Simulation summary

Selenium-site lithium (site 2 of 2) in γ-gallium monoselenide in No. 160 (1 in 14) was studied in HSE06+D3(BJ), where its calculated width of the largest electronic gap close to EF equals 0.901 eV and its calculated electronic gap between occupied and empty levels equals 0.000 eV. In experiments on undoped GaSe (R3m), the band gap is 2.0 eV.
The (10-10) surface of Mg4Pd2Ag3 in No. 164 (15.6 Å film) was studied in DFT (PBEsol), where its work function φ equals 4.1 eV.
Within BEEF-vdW, the (10-10) surface of Sc3RhNi2Sn3 in P-62m (12.6 Å film) (remark: doubtful: it includes the strain energy of another functional's geometry) is found to have a surface energy of 1.4 J/m^2.
Within sX-LDA, the (001) surface of RhAsS in P213 (11.5 Å film) (remark: doubtful: it includes the strain energy of another functional's geometry) is found to have a surface energy of 1.4 J/m^2.
Within PET-OMat-S (machine-learned potential), Fe5Al2 in No. 166 is found to have a ΔHf of -0.2 eV atom⁻¹.
A neutral bismuth vacancy in Ti6InBi in No. 38 (32-atom cell) was studied in mBEEF (remark: doubtful: the average over energy may be far from the value at the Fermi level itself, and can even change the other way), where its near-Fermi-level density of states (DOS, window half-width ≈ 0.4 eV) equals 1.278 states/eV per atom.
Cs2AgCuO4 in No. 38 was studied in HISS, where its calculated bandgap equals 3.7 eV.
A neutral selenium vacancy (7-fold site) in Na6CoSe4 in No. 186 (44-atom cell) was studied in DFT (PBEsol) (remark: doubtful: the moment doesn't fit the electron count, so bands are partly filled on this k-mesh), where its net spin magnetization integrated over the cell equals 10.11 Bohr magnetons and its highest spin moment of any atom equals 2.101 Bohr magnetons.
The (001) surface of Ag5Se4 in I4/m (8.6 Å film) was studied in HSE06 hybrid DFT, where its work function φ equals 5.6 eV.
Within r2SCAN meta-GGA, silver-site lead in YbAgSe2 in No. 19 (1 in 8) is found to have an a of 4.209 Å, a lattice constant b of 6.824 Å, a cell parameter along the c axis of 13.84 Å, an average distance from the impurity site to the 4 nearest atoms of 2.914 Å and a per-atom volume change ΔV/V0 of 1.847 %.
Niobium-site zirconium (site 1 of 5) in Nb14MoRh in No. 123 (1 in 28) was studied in HSE06 hybrid DFT, where its substitution energy E_sub equals 0.6 eV.
Within r2SCAN meta-GGA, TiSiNbGe3 in No. 5 is found to have an a of 4.963 Å, a lattice constant b of 8.602 Å, a cell parameter along the c axis of 5.032 Å, a volumetric mass density of 6.872 g/cc, a mean nearest-neighbour distance of 2.602 Å and an angle between the a and c axes of the conventional cell of 119.5 degrees.